compound & space group & theory & result & experimental value \\
\hline
PtNiGeSi & Pm & PBEsol & formation energy -0.54 eV/atom & - \\
Ba2ZnS3 & Pnma & PET-OMat-S (machine-learned potential) & volume 27.5 Å³/atom & volume = 26.74 Å³/atom (diffraction) \\
GeSiP2Cl2 & Pmm2 & r2SCAN+rVV10 & density of states within about 0.2 eV of the Fermi level 0.312 states/eV per atom & - \\
YScGaN3 & P3m1 & PBEsol & lattice constant a 3.233 Å; lattice constant c 7.690 Å; density 5.860 g/cm³; mean distance to the nearest neighbour 2.239 Å; shortest distance from Ga to its first shell of neighbours 2.185 Å; longest distance from Ga to its first shell of neighbours 2.214 Å & - \\